First-principles data

orthorhombic CuPa2O6 (Cmce) by the learned potential PET-MAD, at its own relaxed structure and not DFT's → volume after relaxation with a machine learning potential 12.31 Å^3/atom, E_f (MLIP energies, MLIP-relaxed geometries) -3.160 eV atom⁻¹, MLIP energy above competing phases (MLIP-relaxed structures) 8 meV per atom
B2 HfRu (Pm-3m) by DFT-r2SCAN → bulk modulus 209 GPa
rhombohedral LaCoO3 (R-3c) by DFT-PBE → formation enthalpy -2.21 eV atom⁻¹; vs observed: formation enthalpy -1232 kJ/mol (powder, 298.15 K, acid solution calorimetry)
tetragonal Lu7Ni2B4C7 (I4/mmm) by DFT-r2SCAN → magnetization M 0.00 μ_B/atom
monoclinic Mn(TeO3)2 (P2_1/c) by DFT-PBE → atomic volume 15.4 Å^3/atom
tetragonal MgRhIrH6 (I4mm) by DFT-PBEsol → formation enthalpy -0.12 eV atom⁻¹
ThMn2Si2 (I4/mmm) by DFT-r2SCAN → shear modulus G 78 GPa, elastic modulus (E) 188 GPa
tetragonal AgF2 (I4_1/a) by DFT-r2SCAN → volumetric mass density 3.84 g/cm3, E_hull (compound itself excluded from the hull) 99 meV per atom, cohesive energy 2.77 eV atom⁻¹; vs observed: AgF2 (Pbca): density 5.942 g/cm³ (293 K)
cubic Fe3Bi (Pm-3m) by DFT-r2SCAN → calculated band gap 0.00 eV
monoclinic KSbS2 (C2/c) by DFT-PBE → calculated min. direct gap 1.73 eV; vs observed: band gap 1.67 eV (polycrystal, 300 K, database entry flagged as not calculated)
rhombohedral Ni2FeSbO6 (R-3) by r²SCAN+U → calculated band gap 2.38 eV
scheelite-type LuPO4 by PBEsol, quasi-harmonic to first order → α_L (directional mean, 300 K, PBEsol) 7.4 ppm/°C, mean linear CTE (300–1000 K, PBEsol) 8.7 ppm/°C, average Grüneisen parameter at 300 K (PBEsol) 1.43; vs observed: LuPO4 (zircon, I41/amd): linear thermal expansion coefficient 6.2 10⁻⁶/K (293 to 1273 K, dilatometer)
orthorhombic B7C2N7 (Fmm2) by DFT-PBE → formation enthalpy -0.97 eV atom⁻¹
orthorhombic LiCaAs (Pnma) by DFT-r2SCAN → shear modulus G 36.6 GPa, elastic modulus (E) 87 GPa
orthorhombic Cs4Ag2Te3 (Cmcm) by DFT-r2SCAN → volumetric mass density 4.02 g/cm3, E_hull (compound itself excluded from the hull) 21 meV per atom, cohesive energy 2.59 eV atom⁻¹
tetragonal MnFeO2 (P-4m2) by r²SCAN+U → atomic volume 12.6 Å^3/atom
rhombohedral Lu2NiTiO6 (R3) by r²SCAN+U → atomic volume 11.5 Å^3/atom
cubic Ti3Ir (Pm-3m) by DFT-PBE → formation enthalpy -0.40 eV atom⁻¹
BeVO2(AsO4) (P1) by G₀W₀@r²SCAN → calculated difference between the direct and fundamental G0W0 band gaps without excitonic effects 0.00 eV
AgAlS2 (P3m1) by r²SCAN+rVV10 → magnetization M 0.00 μ_B/atom
chalcopyrite LiGaTe2 by r²SCAN+rVV10 → volumetric mass density 4.67 g/cm3, E_hull (compound itself excluded from the hull) -20 meV per atom, cohesive energy 3.13 eV atom⁻¹
Rb3GdCl6 (R-3c) by r²SCAN+rVV10 → formation enthalpy -2.48 eV atom⁻¹
K2CuAuCl6 (I4/mmm) by DFT-HSE06 → calculated min. direct gap 0.62 eV
tetragonal Sr2ZnO2Cl2 (I4/mmm) by DFT-r2SCAN → proportion of the positive part of the thermal expansion coefficient α at 300 K cancelled by phonons with Grüneisen parameter γ < 0, from the r2SCAN functional 0.0 %, minimum eigenvalue of the thermal expansion tensor at T = 300 K calculated with r2SCAN 14.5 ppm/°C, largest principal value of the r²SCAN thermal expansion tensor at 300 K 29.3 ppm/°C